DFT results

According to r²SCAN, Co18Ni14IrCu7 intermetallic (space group R3m) (remark: the magnetic order is undecided) has a magnetization M of 1.1 Bohr magnetons per atom.

At the r²SCAN level, Mo3Ru2Ir2Zn3 intermetallic (space group C2/m) shows an enthalpy of formation of -0.2 eV per atom.

According to r2SCAN+U, VO2 (vanadium oxide) (space group Cmcm) has a magnetization M of 0.0 Bohr magnetons per atom.

According to r²SCAN, CaY2C (calcium yttrium carbide) (space group R-3m) has a shear modulus μ of 18 GPa and an elastic modulus (E) of 47 GPa.

According to r²SCAN, V2Sb (vanadium antimonide) (space group I4/mmm) has an average volume per atom of 18 Å³/atom.

At the r²SCAN level, Fe2Sc3Ga2O10 (iron scandium gallium oxide) (space group R-3m) shows a computed minimum direct band gap of 0.35 eV.

At the HSE level, EuHg7P16 (europium mercury phosphide) (space group P-6m2) shows a computed energy band gap of 0.0 eV.

According to r2SCAN+rVV10, the (100) surface of Ba3YBi3 (space group Cmce) has a specific surface energy of 0.4 J/m2.

At the r²SCAN level, monoclinic Dy2O3 (space group C2/m) shows a mass density of 9.06 g/cm^3 and an energy relative to competing phases of 26 meV per atom. As measured, Dy2O3 (Ia-3) has a density of 8.16 g/cm³.

At the r²SCAN level, FePd6 (space group C2/m) shows an average volume per atom of 15 Å³/atom.

According to r²SCAN, antiferroelectric orthorhombic PbHfO3 has an average volume per atom of 14 Å³/atom. In the lab, PbHfO3 (Pbam) shows a volume of 14.12 Å³/atom (diffraction).

According to r²SCAN, CsTb7Ni4Cu12Si14Sb2 (space group P4/mmm) has an enthalpy of formation of -0.7 eV per atom.

At the r2SCAN+rVV10 level, Ca2AgGaTe4 (calcium silver gallium telluride) (space group I-42m) shows a mass density of 4.35 g/cm^3, an energy relative to competing phases of 229 meV per atom and an atomisation energy per atom of 3.47 eV per atom.

At the r²SCAN level, the (10-12) surface of Sc2Mg3Sn3 intermetallic (space group P63/mcm) (slab: large) shows a r2SCAN-calculated adsorption energy E_ads for OH of -2.07 eV.

According to RPBE, the (0001) surface of MnIr3 intermetallic (space group P63/mmc) has a RPBE ΔE_ads(*N) of -0.79 eV.

According to G0W0@r2SCAN, Na2Sr3O4 (space group R-3m) has a computed G0W0 band gap of 5.57 eV.

According to r²SCAN, ZnGeN2 (space group P-4m2) has a mass density of 6.11 g/cm^3, an energy relative to competing phases of 50 meV per atom and an atomisation energy per atom of 4.02 eV per atom.

According to r²SCAN, the (1 1 1) surface of Y2OsRh intermetallic (space group Fm-3m) has a work function Φ of 3.4 eV.

At the HSE level, Lu2O2Se (space group I4/mmm) shows a computed minimum direct band gap of 3.31 eV and a computed band gap with SOC of 2.62 eV.

At the r²SCAN level, the (1 0 0) surface of ScZr3N4 (scandium zirconium nitride) (space group Pm-3m) shows a meta-GGA (r2SCAN) adsorption energy for *H of -0.37 eV, a r2SCAN-calculated adsorption energy E_ads for OH of -1.87 eV and a difference in adsorption energy (H minus OH) at the r2SCAN level of 1.50 eV.

According to r²SCAN, H at an interstitial site in L12 Fe3Al (remark: in a cell of 8 atoms) has a binding energy Eb of one inserted H atom of 0.04 eV and a ΔV_rel(H_i) of 2.2 Å^3.

According to r²SCAN, MgCrO4 (space group P3121) has a magnetization M of 0.0 Bohr magnetons per atom.

According to r²SCAN, Pd9Au2Hg2InSb2 (space group Cmmm) has a mass density of 12.29 g/cm^3, an atomisation energy per atom of 3.60 eV per atom and an electronic density of states at the Fermi level N(EF) of 0.24 per eV per atom.

At the r²SCAN level, Hf3TaTl2B6 (hafnium tantalum thallium boride) (space group P3m1) shows a mass density of 12.54 g/cm^3, an atomisation energy per atom of 6.38 eV per atom and an electronic density of states at the Fermi level N(EF) of 0.228 per eV per atom.